DFT results

Compound & Symmetry & System & measured & Method & Remark & Theoretical band-gap energy [eV] \\
\hline
GeS$_{3}$Se$_{3}$Sn$_{2}$ & Cm & isolated sheet, layer number N = 1 & - & PBE0@PBE & - & 2.0 \\
Lu$_{2}$NbO$_{8}$Ta & P2 & - & - & PBEsol & - & 3.7 \\
Mg2Sb3 & P-3m1 & (11-20) surface, 7.2 Å film & - & r2SCAN & - & 0.0 \\
(001)-oriented rock-salt ClLi surface & - & film 7.7 angstroms in thickness & bulk ClLi (rock salt, Fm-3m): band gap = 9.4 eV (mostly low-temperature values) & HSE06@PBE & - & 7.0 \\
(0001)-oriented MoSiSn surface & P3$_{2}$12 & film 7.0 angstroms in thickness & - & HSE03 & - & 0.0 \\
ordered Hf$_{0.5}$Zr$_{0.5}$N & P$\bar{6}$m2 & - & - & optB88-vdW & - & 0.0 \\
ordered W$_{0.5}$Mo$_{0.5}$Se$_{2}$ & Pmma & isolated sheet, 2 monolayers & W0.5Mo0.5Se2 (monolayer, P63/mmc): optical gap = 1.57 eV (monolayer, 300 K, photoluminescence) & r2SCAN+rVV10 & - & 1.4 \\
CaHfO$_{6}$SrZr & I$\bar{4}$ & - & - & PBE0@PBE & - & 6.5 \\
Bi & Im$\bar{3}$m & - & Bi (phase not stated): band gap = 0.8 eV (monolayer, planar honeycomb bonded to SiC(0001), topologically nontrivial gap) & PBE & - & 0.0 \\
GaIn3As4 & R3m & (11-20) surface, 6.5 Å film & bulk In0.75Ga0.25As (alloy, F-43m): band gap = 0.57 eV (12 K, band-to-band photoluminescence peak) & HSE06+D3(BJ)-ATM & - & 1.0 \\
(11$\bar{2}$0)-oriented CuPt-ordered Ga$_{0.5}$Al$_{0.5}$As surface & R3m & film 8.0 angstroms in thickness & - & HSE06@PBE & - & 1.7 \\
Na$_{4}$O$_{5}$Se & P$\bar{1}$ & - & - & HSE06@PBE & - & 3.0 \\
Br$_{3}$INa$_{4}$O$_{12}$ & R3 & - & - & PBE & - & 4.2 \\
Zn2SeTe & P3m1 & (11-20) surface, 4.1 Å film & bulk ZnSe0.5Te0.5 (alloy, F-43m): band gap = 2.3 eV & HSE06@PBE & - & 3.6 \\
AuCu3-type YIn3 & Pm-3m & (111) surface, 10.7 Å film & bulk YIn3 (L1_2, Pm-3m): band gap = 0 eV (a metal, no gap) & r2SCAN & - & 0.0 \\
(010)-oriented baddeleyite-type NOTa surface & - & film 5.0 angstroms in thickness & bulk NOTa (P21/c): band gap = 2.4 eV (powder, diffuse reflectance) & PBEsol & - & 0.7 \\
(100)-oriented OSeZr surface & P4/nmm & film 9.1 angstroms in thickness & - & HSE06@PBE & - & 2.0 \\
TiVSi2 & Pmm2 & - & - & PBE & - & 0.0 \\
Bi$_{2}$Sb$_{2}$Se$_{3}$Te$_{3}$ & Cm & isolated sheet, 2 monolayers & - & r2SCAN+rVV10 & - & 0.5 \\
VGeSn & Fdd2 & (010) surface, 11.2 Å film & - & rVV10 & - & 0.0 \\
α-GeSe & Pnma & - & band gap = 1.08 eV (indirect) & HSE03 & - & 1.0 \\
Cd2TeS & P-4m2 & - & - & PBEsol & - & 0.4 \\
(111)-oriented L12 Au$_{3}$Pt surface & - & film 7.0 angstroms in thickness & - & r2SCAN & - & 0.0 \\
Ga2AlP2As & Cm & (010) surface, 5.9 Å film & - & PBE0@PBE & - & 1.7 \\
AlN & - & film with its surfaces parallel to the (001) planes, ~10 Å thick & - & r2SCAN+rVV10 & - & 3.8 \\
2H-S$_{2}$Sn & - & isolated sheet, 4 monolayers & S2Sn (P-3m1): band gap = 2.27 eV (monolayer) & HSE03 & - & 2.0 \\
Ti3Pb & P63/mmc & (0001) surface, 4.7 Å film & - & r2SCAN & - & 0.0 \\
IIn & - & film with its surfaces parallel to the (010) planes, about 12 Å thick, with potassium in place of the outermost indium & - & PBE & - & 1.4 \\
HgZnS2 & P3m1 & - & - & HSE06@PBE & - & 1.3 \\
(0001)-oriented Pd$_{2}$Rh surface & P$\bar{3}$m1 & film 6.7 angstroms in thickness & - & LDA & - & 0.0 \\
Bi$_{4}$O$_{4}$SeTe & Cmmm & - & - & rev-vdW-DF2 & doubtful: the gap is so narrow that the bands may be crossed or inverted & 0.1 \\
(111)-oriented antifluorite Li$_{2}$S surface & - & film 6.6 angstroms in thickness & - & PBEsol & - & 3.5 \\